First-principles data

PbSb2O6-type strontium metaantimonate(11$\bar{2}$0) surface, slab thickness = 5.4 Å / PBE / electron affinity: 4.30 eV
K₂WBr₅Cl in I4mm, No. 107 / SevenNet-l3i5 (machine-learned potential) (remark: doubtful: the cell and its end members may not have kept one structure) / energy of mixing ΔE$_{mix}$ (reference states: K$_{2}$WCl$_{6}$ and K$_{2}$WBr$_{6}$, both in space group Fm$\bar{3}$m): 3.206 meV per atom
ordered Al$_{0.5}$Ga$_{0.5}$As(010) surface in #8, slab thickness = 9.9 Å / HSE06@PBE / theoretical minimum direct band gap: 2.330 eV
Li2PdO2 in Immm, (010) surface, 5.7 Å film / PBE / theoretical minimum direct band gap: 1.392 eV
CdZn2Te3 in P3m1, (11-20) surface, 6.7 Å film / CHGNet 0.3.0 (machine-learned potential) / surface energy γ: 0.07 J/m²
ordered ZrSe$_{1.5}$S$_{0.5}$ in #4 / r2SCAN / formation enthalpy: -1.53 eV per atom
CdI2-type hafnium diselenide, two-dimensional crystal, layer count 2 / MS2 / electron affinity: 5.12 eV
ordered GeS$_{0.5}$Te$_{0.5}$ in #6, neutral missing S atom ($\mathrm{v_{S}}$), 32-atom supercell, referenced to the pure elements / r²SCAN+SOC (remark: doubtful: it includes the strain energy of another functional's geometry) / E$_{f}$: 1.53 eV
M'-YTaO4 in P2/c / PBE / lattice parameter along the a axis: 5.147 Å / cell length b: 5.534 Å / length of lattice vector c: 5.333 Å; vs measured: a = 5.108 Å (powder XRD, on the paper's own axes)
YPtGa(10$\bar{1}$0) surface in #189, slab thickness = 6.3 Å / PBEsol / N(E) within ~0.2 eV of E$_{F}$: 0.796 states/eV per atom
ordered PtSe$_{1.5}$Te$_{0.5}$, two-dimensional crystal / PBE (remark: doubtful) / E$_{vac}$ − E$_{VBM}$: 4.93 eV
Ga$_{2}$Al$_{2}$SiO$_{8}$ in #12, neutral missing Al atom ($\mathrm{v_{Al}}$), 26-atom simulation cell / PBEsol / total magnetic moment per cell: 3 μB / largest on-site spin moment: 0.541 μB
rutile molybdenum dioxide(100) surface in #136, slab thickness = 11.7 Å / PBE / nearest-neighbor distance averaged over all atoms: 1.974 Å / z$_{max}$ − z$_{min}$ of the slab's atomic positions: 11.35 Å / minimum distance between any two atoms: 1.915 Å
NaAg$_{2}$Br$_{2}$I in #156, neutral interstitial Ag ($\mathrm{Ag_{i}}$), 24-atom supercell, referenced to the pure elements / PBEsol / E$_{f}$: 1.74 eV
ordered Cd$_{0.5}$Hg$_{0.5}$S$_{0.5}$Te$_{0.5}$ in #160, substitutional Sb on the Te site ($\mathrm{Sb_{Te}}$), on 1 of 7 sublattice sites / PBEsol (remark: doubtful) / total magnetic moment per cell: 0.241 μB / largest on-site spin moment: 0.039 μB
skutterudite CoAs3 in Im-3 / PBE / theoretical E$_{LUMO}$ − E$_{HOMO}$: 0.000 eV
CdO in Fm-3m, In substituting for Cd, 1 in 16 / LDA / lattice parameter along the a axis: 4.649 Å / average distance from the dopant site to its 6 nearest neighbors: 2.204 Å / change in cell volume per atom: 0.552 %
VCrB$_{4}$ in #71 / LAK / theoretical bandgap energy: 0.00 eV
BiSbSe$_{2}$Te in #160 / PET-OMAD-S+D3(BJ) (machine-learned potential) / bulk modulus B: 48 GPa; vs measured: BiSbSe2Te (alloy, R-3m): bulk modulus = 46.5 GPa (high-pressure X-ray diffraction)
Ga$_{2}$AlP$_{3}$ in #156, neutral missing P atom ($\mathrm{v_{P}}$) (next to 3 Al and 1 Ga), 24-atom simulation cell / HSE06+D3(BJ) (remark: doubtful) / total magnetic moment per cell: 0.500 μB / largest on-site spin moment: 0.038 μB
beta-thorium tetrachloride(110) surface, slab thickness = 17.9 Å / HSE03 / theoretical minimum direct band gap: 5.038 eV
Al2TeSe, I substituting for Te in a sheet, 1 in 9 / PBE (remark: doubtful) / vacuum work function: 3.67 eV
AuCuSn2 in P-3m1, (10-10) surface, 14.7 Å film / PBEsol / nearest-neighbor distance averaged over all atoms: 2.640 Å / z$_{max}$ − z$_{min}$ of the slab's atomic positions: 13.07 Å / minimum distance between any two atoms: 2.593 Å
matlockite-type BaFI(100) surface, slab thickness = 11.5 Å / r2SCAN / E$_{vac}$ − E$_{VBM}$: 5.36 eV